Computed values

orthorhombic NiNb2Si2 in Immm, vanadium replacing Nb, 25% V doping
functional: rVV10
density of states within about 0.4 eV of the Fermi level: 0.443 states/eV per atom

Sc2FeS4 in I41/amd, neutral Li interstitial, 28-atom cell
functional: PBEsol+DMFT
largest lasting moment of a d shell in the paramagnet: 3.372 μB
largest instantaneous moment of a d shell: 3.446 μB

rhombohedral La2OSeF2 in R-3m, I replacing Se (I_Se), 1 out of 6
functional: r2SCAN+D3(BJ)
calculated gap between filled and empty levels: 0.000 eV

Sr2Cu3Se2O2 in I4/mmm, neutral Cu vacancy (4-fold site), 36-atom cell
functional: DFT-r2SCAN
mean outward shift of the defect site's first shell of neighbours: 0.157 Å
largest shift of a host atom: 0.157 Å

tetragonal Co4MnGe6 (001) surface in I-42m, 12.8 Å thin film
functional: DFT-r2SCAN
work function: 5.1 eV

monoclinic MoWSSe3 in P21/m, 2D form, 1 layer thick
functional: HSE06@PBE
remark: doubtful
electron affinity: 3.6 eV

rhombohedral TeO3 in R-3c, Li replacing Te (Li_Te), 1 out of 8
functional: HSE12s
remark: doubtful
calculated widest gap near the Fermi level: 1.824 eV
experiment: undoped TeO3 (VF3-type rhombohedral (phase I, beta-TeO3), R-3c): band gap = 3.25 eV (powder)

Cd5Se4Te in I-4, neutral Cd vacancy (next to 4 Se), 30-atom cell, from the pure elements
functional: BEEF-vdW
remark: doubtful: it includes the strain energy of another functional's geometry
formation energy: 2.9 eV